crystal; symmetry; case; theory; calculated band gap E_g [eV]; measured
TaSi4C5; #156; -; LDA; 0.00; -
GaNbF6; #149; (0001)-plane biaxial strain: -0.8%; HSE06; 4.14; -
ordered Zn0.25Cd0.75SbP; #1; -; HSEsol; 0.59; -
ordered Mg0.5Zn0.5O; #187; +3% biaxial (10-10) strain at constant perpendicular cell length; TPSS; 1.22; Mg0.5Zn0.5O (alloy, P63mc): band gap 4.5 eV (film)
cubic CdSe; #216; -; SOGGA; 0.52; band gap 1.7 eV (zincblende, 300 K)
CuPdEu2P2; #187; -; HISS; 0.00; -
La3ScO; Pm-3m; -; sX-LDA; 0.00; -
CuGePTe; #160; -; HSE06; 0.00; -